intermetallic Ti2ZnGa [P4/mmm], (001) in-plane biaxial strain of +3.6%
functional: DFT-LDA
DOS within ~0.2 eV of E_F: 0.885 states/eV per atom
avg. Fermi velocity v_F: 2.370 10⁵ m/s

niobium molybdenum oxide Nb2MoO8 [Cmm2], (001) in-plane biaxial strain of +2%
functional: HSE06 hybrid DFT
theoretical VBM–CBM gap: 2.49 eV

ordered InP0.5As0.5 [P-3m1], P-3m1-ordered, unlike-pair fraction 25%
functional: DFT-LDA
remark: doubtful: it includes the strain energy of another functional's geometry
ΔE relative to the P-3m1 ordered structure (12% unlike pairs): -0.973 meV/atom

Y2ZrO2 [I4/mmm]
functional: HSE06 hybrid DFT
formation energy from the elements: -2.05 eV per atom

intermetallic AgInGa5 [P4/mmm], (110) in-plane biaxial strain of +2.4%
functional: HSEsol+SOC
theoretical VBM–CBM gap: 0.00 eV

intermetallic LaAu4Sn3 [P4/mmm]
functional: HSE06 hybrid DFT
DOS within ~0.2 eV of E_F: 0.302 states/eV per atom

L10 NiFe [P4/mmm], [001]–[110] shear strain: +6.75%
functional: HSE12s
DOS within ~0.2 eV of E_F: 0.406 states/eV per atom
spin polarisation in the vicinity of the Fermi level: -51.02 %
maximum local spin moment: 3.408 Bohr magnetons
measured: unstrained NiFe (alloy, Fm-3m): ordered moment 2.6 μB (for Fe, neutron diffuse scattering)

ordered Ga0.8Al0.2P [I-4m2], P = 1.5 GPa
functional: r2SCAN meta-GGA
length of lattice vector a: 3.838 Å
c: 27.09 Å
density: 3.834 g/cm3
⟨d_NN⟩: 2.348 Å
shortest P–X distance (X in the first shell): 2.347 Å
largest P–ligand distance in the first coordination shell: 2.352 Å

zirconium vanadium tungsten nitride ZrV2WN2 [Pmma]
functional: HSE06 hybrid DFT
DOS within ~0.4 eV of E_F: 0.362 states/eV per atom

TiNiAl6 [C2/m], C2/m order with 83% unlike pairs
functional: DFT (PBEsol)
theoretical VBM–CBM gap: 0.00 eV

intermetallic Pd6NiBi [P4/mmm], -1% uniaxial strain parallel to [001]
functional: DFT (PBEsol)
average volume per atom: 15.2 Å³/atom

nickel gallium selenide NiGaSe2 [P-4m2], P = 6 GPa
functional: DFT (PBEsol)
average volume per atom: 19.2 Å³/atom

C6H9N3S2 [P2_1], (001) in-plane biaxial strain of +3%
functional: OFR2
theoretical VBM–CBM gap: 1.96 eV

ScTiFe2C [P4/mmm]
functional: DFT (PBEsol)
shear modulus (VRH average): 56.23 GPa
VRH-averaged elastic modulus E: 154.1 GPa
C11: 305.6 GPa
C12: 151.4 GPa
C13: 120.4 GPa
C33: 383.0 GPa

MnRuRhGa [R3m], at 6 GPa
functional: HSE06 hybrid DFT
theoretical VBM–CBM gap: 0.00 eV

V5Se2S2 [C2/m], (001) in-plane biaxial strain of +1.2%
functional: TASK
DOS within ~0.2 eV of E_F: 0.638 states/eV per atom

ordered RhIn0.25Al0.75 [P4/mmm], (001) in-plane biaxial strain of -1%
functional: DFT (PBEsol)
DOS within ~0.2 eV of E_F: 0.301 states/eV per atom
energy difference ΔE with respect to the unstrained lattice: 0.882 meV/atom
average in-plane stress (tensile positive): -1.644 GPa

CaMnF6 [R-3]
functional: OFR2
maximum local spin moment: 2.683 Bohr magnetons

hafnium titanium telluride HfTi2Te6 [P-31m], biaxially strained by +2.4% in the (0001) plane, cell otherwise fixed
functional: rev-vdW-DF2
energy difference ΔE with respect to the unstrained lattice: 8.775 meV/atom
average in-plane stress (tensile positive): 2.183 GPa

SiSe [Cmc2_1]
functional: r2SCAN+rVV10
length of lattice vector a: 3.506 Å
c: 3.965 Å
density: 3.644 g/cm3
⟨d_NN⟩: 2.302 Å
smallest separation between any silicon atom and another atom: 2.302 Å

Pd2GeS6 [C2/m]
functional: rev-vdW-DF2
electron effective mass m*: 0.73 m0

C5FeSe5 [C2/c]
functional: DFT-LDA
electron effective mass m*: 4.18 m0

ordered Na0.5Li0.5ScS2 [P3m1], (0001) in-plane biaxial strain of -3%
functional: r2SCAN meta-GGA
electron effective mass m*: 0.75 m0

manganese gallium germanide Mn6GaGe [P4/mmm]
functional: r2SCAN meta-GGA
magnetic moment per atom: 0.44 μ_B/atom

ordered Zr0.5Ti0.5WC2 [C2/m]
functional: BLYP
average volume per atom: 11.4 Å³/atom

Zr2PdSi2 [C2/m]
functional: SevenNet-0 (machine-learned potential)
compression modulus: 146 GPa

Ti4AlC2N3 [R3m]
functional: r2SCAN meta-GGA
formation energy from the elements: -1.48 eV per atom

intermetallic Hf11Ru [Immm]
functional: DFT (PBEsol)
DOS within ~0.4 eV of E_F: 1.060 states/eV per atom

SiC [P3m1]
functional: PET-OMat-S (machine-learned potential)
shear modulus (VRH average): 172.0 GPa
VRH-averaged elastic modulus E: 396.6 GPa
C11: 471.9 GPa
C12: 85.22 GPa
C13: 23.34 GPa
C33: 506.1 GPa
measured: SiC (α, P63mc): shear modulus 178 GPa (ceramic, 298 K, sintered), Young's modulus 410 GPa (ceramic of density 3.10 g/cm3)

cobalt germanide Co4Ge [C2/c]
functional: r2SCAN meta-GGA
remark: doubtful
formation energy from the elements: 0.05 eV per atom

CO2 [P2_1/c]
functional: r2SCAN meta-GGA
total (electronic + ionic) dielectric constant: 6.2
measured: CO2 (Pa-3): static permittivity 2.12 (polycrystal, 96% dense, time-domain reflectometry)

intermetallic TiNiPtCu [Pmmm], P = 6 GPa
functional: HSE06 hybrid DFT
average volume per atom: 12.8 Å³/atom